According to LDA, Reuss's bound, as under hydrostatic pressure, hexagonal lanthanum(III) oxide has a K0 of 124 GPa. When La2O3 (P-3m1) is measured, the bulk modulus is 113 GPa (A-type hexagonal).
According to AM05, rhombohedral antimony has a K0 of 40 GPa. Experimentally, it has a bulk modulus of 38.3 GPa (298 K).
At the DFT-LDA level, hcp terbium metal shows a K0 of 46 GPa. As measured, it has a bulk modulus of 38.7 GPa (α, 298 K).
According to PBE+D3, Sr(NO₃)₂ (strontium nitrate) (Pa-3) has a K0 of 33 GPa. Experiment gives it a bulk modulus of 33.66 GPa (293 K, from ultrasonic elastic constants).
According to BLYP, γ-nickel has a K0 of 170 GPa. In the lab, it shows a bulk modulus of 186 GPa.
At the PBE0 level, ZnSO₄·7H₂O (P2₁2₁2₁) shows a K0 of 25 GPa.
According to RPA, zinc-blende aluminum antimonide (based on the r²SCAN-rVV10 crystal structure) has a K0 of 58 GPa. Measurements on AlSb (F-43m) find a bulk modulus of 57 GPa (zincblende, EDXD).
According to LDA, Reuss's bound, as under hydrostatic pressure, 1T-titanium diselenide has a K0 of 46 GPa.
At the DFT (PBEsol) level, MgCr₂O₄ (magnesium chromite) (Cmcm) shows a K0 of 201 GPa. As measured, it has a bulk modulus of 185.4 GPa (with its pressure derivative fixed at 4, by x-ray diffraction under pressure).
According to vdW-DF3-opt2, wurtzite zinc(II) sulfide (P6₃mc) has a K0 of 74 GPa. As measured, ZnS (P63mc) has a bulk modulus of 76 GPa (single crystal).
According to PBE0, Mn3O4 (I41/amd) has a K0 of 141 GPa. Experiment gives it a bulk modulus of 134 GPa (tetragonal spinel, powder, high-pressure XRD).
At the optB86b-vdW level, RbTi2(PO4)3 (R-3c) shows a K0 of 118 GPa. Measurements on it find a bulk modulus of 104 GPa (R-3c, single crystal, high-pressure single-crystal XRD).